First-principles data

rhombohedral ordered Hf₀.₂₅Zr₀.₂₅Ti₀.₅N [R3m] by r2SCAN meta-GGA → volume 10.7 Å³/atom
tetragonal carbon dioxide (CO₂) [P4₂/mnm], initially P42/mnm by SCAN+rVV10 → volume 12.9 Å³/atom; vs experiment: CO2 (Pa-3): volume 14.82 Å³/atom (150 K, diffraction)
monoclinic ordered In₀.₇₅Ga₀.₂₅Te₀.₂₅S₀.₇₅ [Pm], biaxial ε_∥ = -0.5%, (001) plane by r2SCAN meta-GGA → volume 25.9 Å³/atom
rhombohedral TaTi₃Si₄C₈ [R3m] by DFT (PBEsol) → volume 11.7 Å³/atom
monoclinic Cu₂MnF₆ [C2/m] by DFT (PBEsol) → volume 11.2 Å³/atom
orthorhombic Zr₂Fe₂Ir₄CoNi₃Ga₄ [Fmm2] by PET-OMat-S (machine-learned potential) → volume 14.1 Å³/atom
Al2Ga2S5Se [C2], +1.5% biaxial strain in the (001) plane by SevenNet-l3i5 (machine-learned potential) → volume 19.1 Å³/atom
germanium (Ge) by r2SCAN meta-GGA → volume 22.9 Å³/atom; vs experiment: volume 22.63 Å³/atom (298 K, diffraction)